Calculated properties

Task: estimate the HSE06 hybrid DFT result for Tl2TaNbO6 (P4/mmm) (+3% uniaxial strain along [110]).
Answer: calculated band gap 0.6 eV

Task: estimate the r2SCAN meta-GGA result for tetragonal HfZrTi2O8 (P-4m2, no. 115) (-2.4% isotropic strain within the (110) plane).
Answer: calculated band gap 2.6 eV

Q: What does rev-vdW-DF2 give for orthorhombic NbReS2Te2 (Pmn21, no. 31) (-1.2% isotropic strain within the (001) plane)?
A: The calculated band gap is 0.0 eV.

Task: estimate the PBE0@PBE result for hexagonal ordered In0.5Ga0.5Te (P-6m2, no. 187).
Answer: calculated band gap 1.4 eV

Task: estimate the GW (G0W0@PBE) result for 1T-HfS2 (P-3m1, no. 164) (+2.25% [1-100]/[11-20] shear strain).
Answer: calculated band gap 1.8 eV
When unstrained HfS2 (1T octahedral layered, P-3m1) is measured, the band gap is 1.96 eV.

Task: estimate the HSE06@PBE result for rhombohedral Li2TaNbO6 (R-3, no. 148) (+2% biaxial strain parallel to (0001), zero out-of-plane strain).
Answer: calculated band gap 4.6 eV

Task: estimate the GGA-PBE result for rhombohedral LuMnNi4In2 (R-3m, no. 166) (+0.8% isotropic strain within the (0001) plane).
Answer: calculated band gap 0.0 eV

Task: estimate the HSE06 hybrid DFT result for AlB2P3 (P-6m2).
Answer: calculated band gap 0.0 eV

Task: estimate the GGA-PBEsol result for Ni20B6Sn3 (Fm-3m).
Answer: calculated band gap 0.0 eV

Task: estimate the HSE06@PBE result for BC2N (Pmm2) (+4.5% uniaxial strain along [010]).
Answer: calculated band gap 2.5 eV
Experimentally, unstrained BC2N (phase not stated) has a band gap of 2.0 eV.

Q: What does PBE+D3 give for trigonal InGaAlN3 (P3m1, no. 156)?
A: The calculated band gap is 0.7 eV.

Task: estimate the HSE06@PBE result for cubic BaSrZrSnO6 (F-43m, no. 216).
Answer: calculated band gap 6.1 eV

Task: estimate the PBE+D4 result for GaAlAsP (Cm) (+3% uniaxial strain along [100], other dimensions held).
Answer: calculated band gap 1.3 eV

Q: What does GGA-PBEsol give for trigonal TiTaNbC3 (P-3m1, no. 164)?
A: The calculated band gap is 0.0 eV.

Task: estimate the LDA (VWN) result for rhombohedral ordered Sc0.75Ga0.25N (R-3m, no. 166) (-2.4% isotropic strain within the (0001) plane).
Answer: calculated band gap 0.3 eV

Q: What does GGA-PBE give for TiPt7Si5Ge3 (Pm) (+1.5% uniaxial strain along [100])?
A: The calculated band gap is 0.0 eV.

Task: estimate the HSE06@PBE result for monoclinic ordered W0.5Mo0.5O3 (P21, no. 4) (-1% isotropic strain within the (001) plane).
Answer: calculated band gap 3.2 eV

Q: What does GGA-PBE give for LaBiAl2O6 (I-42m) (on the lattice of LaYAl2O6)?
A: The calculated band gap is 2.6 eV.

Task: estimate the mBJ result for rhombohedral Zn3InAlO6 (R3m, no. 160).
Answer: calculated band gap 1.6 eV

Task: estimate the GW (G0W0@PBE) result for cubic CaF2.
Answer: calculated band gap 10.3 eV
Experimentally, it has a band gap of 12.0 eV (fluorite).

Task: estimate the HSE06 hybrid DFT result for a two-dimensional crystal of ScAsSe2Te.
Answer: calculated band gap 1.9 eV

Q: What does GGA-PBE give for Na2O (Fm-3m) (+1.6% biaxial strain in the (110) plane)?
A: The calculated band gap is 1.9 eV.

Q: What does HSE06@PBE give for monoclinic Al2S3 (Cc, no. 9)?
A: The calculated band gap is 4.0 eV.
Experimentally, Al2S3 (α, P61) has a band gap of 4.1 eV (300 K).

Task: estimate the GLLB-SC result for GeSi3O8 (C2/m) (+2% biaxial strain in the (010) plane, other dimensions held).
Answer: calculated band gap 6.1 eV